DFT results

Zr5Ni3 (P4/mmm) / hybrid DFT (HSE06) / lowest optical phonon frequency at Γ (imaginary shown as negative) 23.97 cm⁻¹
RbSrSbCl6 (P312) / AM05 / E_form -1.64 eV per atom
Ni2CuIn (#139) / DFT (PBEsol) / direction-averaged ρλ 9.871 10⁻¹⁶ Ω m² / resistivity–mean free path product in the basal plane 13.23 10⁻¹⁶ Ω m² / out-of-plane (c-axis) ρλ product 6.547 10⁻¹⁶ Ω m² / polycrystalline Poisson's ratio ν (Hill average) 0.338 / polycrystalline longitudinal sound velocity 5.061 km s⁻¹ / shear sound speed (polycrystalline) 2.506 km s⁻¹
PbO (P63mc) / r2SCAN+rVV10 / theoretical min. direct gap 2.228 eV; vs experiment: PbO (P4/nmm): smallest direct gap 2.84 eV (300 K, optical absorption)